1. C15 CaAl2 [Fd-3m]: DFT-PBEsol a 7.942 angstrom [experimental value: a = 8.02 Å (C15 Laves)]
2. RbCuZrSe3 [Cmcm]: HSEsol a 3.872 angstrom, cell length b 15.142 angstrom, lattice parameter c 10.100 angstrom [experimental value: a = 3.895 Å (single crystal, 293 K, single-crystal X-ray diffraction, on the paper's own axes)]